First-principles data

Compound  Space group  System  Functional  Remark  Result  experimental value
Ga2 N3 Y1  P3̄m1, No. 164  on the lattice of YSc2N3  DFT (PBE)  -  directionally averaged hole effective mass (harmonic mean) 0.657 m0  -
F6 Si1 Tl2  Fm3̄m, No. 225  -  DFT (r2SCAN)  -  directionally averaged hole effective mass (harmonic mean) 1.193 m0  -
hexagonal WO₃  P6/mmm, No. 191  +3% shear strain between [11-20] and [1-100]  DFT (PBE)  doubtful  directionally averaged hole effective mass (harmonic mean) 1.931 m0  -
wurtzite ZnS  P6₃mc, No. 186  -  DFT (PBEsol)  -  directionally averaged hole effective mass (harmonic mean) 0.439 m0  hole mass 0.49 m_e (in the basal plane, top)
O4 Pa1 Y1  I4₁/amd, No. 141  +4.5% biaxial strain in the (001) plane, other dimensions held  DFT (r2SCAN)  -  directionally averaged hole effective mass (harmonic mean) 1.140 m0; strain energy per atom 74.59 meV per atom; average in-plane normal stress (+ tensile, − compressive) 18.75 GPa  -
O3 Rb2 Sn2  R3̄m, No. 166  -  DFT (PBE)  doubtful: the differences between the cells may be largely numerical noise or rounding  directionally averaged hole effective mass (harmonic mean) 0.252 m0  -
Ca2PH  P-6m2  at 6 GPa  SCAN  -  directionally averaged hole effective mass (harmonic mean) 1.154 m0  -
wurtzite BP  -  +0.5% biaxial strain in the (0001) plane  DFT (r2SCAN)  -  directionally averaged hole effective mass (harmonic mean) 0.342 m0; strain energy per atom 0.804 meV per atom; average in-plane normal stress (+ tensile, − compressive) 2.377 GPa  -
In1 N4 Sc2 Y1  R3m, No. 160  -  DFT (PBEsol)  -  directionally averaged hole effective mass (harmonic mean) 0.410 m0  -
Ge1 O4 Si1  C2, No. 5  +0.8% biaxial strain in the (001) plane  DFT (PBE)  doubtful  directionally averaged hole effective mass (harmonic mean) 3.303 m0  -
Li4 O6 Sb1 Y1  C2, No. 5  -  DFT (PBEsol)  -  directionally averaged hole effective mass (harmonic mean) 1.681 m0  -
InCu7O4  C2/m  -  DFT (PBE)  -  directionally averaged hole effective mass (harmonic mean) 1.477 m0; G_VRH 8.13 GPa; polycrystalline Young's modulus (Hill) 23.58 GPa; Poisson's ratio (Voigt–Reuss–Hill average) 0.451; longitudinal wave velocity of the polycrystalline aggregate 3.939 km s⁻¹  -
Al1 Nb1 O4  P2/c, No. 13  -  DFT (r2SCAN)  doubtful  directionally averaged hole effective mass (harmonic mean) 2.195 m0  -
Al1 Ga1 In2 O6  R3, No. 146  at 8 GPa  DFT (r2SCAN)  -  directionally averaged hole effective mass (harmonic mean) 1.980 m0  -
O2 S1 Sc2  I4/mmm, No. 139  on the lattice of Sc2O2Se  RPBE  -  directionally averaged hole effective mass (harmonic mean) 0.690 m0  -
monoclinic GaAlO₃  C2/m, No. 12  -1.6% uniaxial strain along [100]  DFT (PBEsol)  -  directionally averaged hole effective mass (harmonic mean) 3.498 m0; strain energy per atom 1.301 meV per atom; uniaxial stress (tension positive) -2.514 GPa  -
Bi1 Ge2 S5 Sb1  P3m1, No. 156  -  rev-vdW-DF2  doubtful  directionally averaged hole effective mass (harmonic mean) 0.412 m0  -
Cu1 Ga1 O8 W2  P2, No. 3  -  mBJ  doubtful  directionally averaged hole effective mass (harmonic mean) 3.110 m0  -
Ge1 O8 Si3  P3, No. 143  -0.8% uniaxial strain along [0001]  DFT (PBEsol)  -  directionally averaged hole effective mass (harmonic mean) 1.889 m0; strain energy per atom 0.652 meV per atom; uniaxial stress (tension positive) -1.558 GPa  -
Ba1 O6 Sr1 Ti2  P4/mmm, No. 123  -  DFT (PBE)  doubtful  directionally averaged hole effective mass (harmonic mean) 1.213 m0  -
Cd4ZnSe5  I-4m2  -  DFT (r2SCAN)  -  directionally averaged hole effective mass (harmonic mean) 0.242 m0  -
Cu2 In1 O4 Sc1  C2/m, No. 12  +0.75% uniaxial strain along [001]  GLLB-SC  doubtful  directionally averaged hole effective mass (harmonic mean) 3.337 m0  -
Al2 In1 N6 Sc3  Cm, No. 8  +1.5% biaxial strain in the (001) plane  DFT (PBE)  doubtful  directionally averaged hole effective mass (harmonic mean) 0.639 m0  -
Cd1 O2 Sn1  P4mm, No. 99  -  PBE+D3(BJ)  doubtful  directionally averaged hole effective mass (harmonic mean) 0.589 m0  -